How well do first-principles methods describe EuAg4Sb2 (R-3m)?

Lattice constant c
- calculated, DFT (PBE): 24.64 Å
- calculated, DFT (PBEsol): 24.08 Å
- expt.: 24.661 Å (trigonal CaCu4P2-type, single crystal, 300 K, hexagonal setting, powder XRD)
- expt.: 24.689 Å (single crystal, single-crystal X-ray diffraction)

Net moment
- calculated, LDA+U+SOC: 0.995 μB/atom
- calculated, DFT (PBEsol): 0.979 μB/atom
- calculated, DFT (r2SCAN): 0.991 μB/atom
- calculated, hybrid DFT (HSE06): 1.004 μB/atom
- expt.: 0.9857 μB (saturation moment per atom, trigonal CaCu4P2-type, single crystal, in a saturating field, 2 K, VSM magnetisation)

Lattice constant a
- calculated, DFT (PBEsol): 4.651 Å
- calculated, DFT (PBE): 4.753 Å
- expt.: 4.719 Å (trigonal CaCu4P2-type, single crystal, 300 K, hexagonal setting, powder XRD)
- expt.: 4.724 Å (295 K, diffraction)

Volume
- calculated, DFT (PBEsol): 21.48 Å³/atom
- calculated, MACE-MPA-0 (machine-learned potential): 23.27 Å³/atom
- calculated, hybrid DFT (HSE06): 23.38 Å³/atom
- calculated, DFT (r2SCAN): 22.76 Å³/atom
- expt.: 22.72 Å³/atom (295 K, diffraction)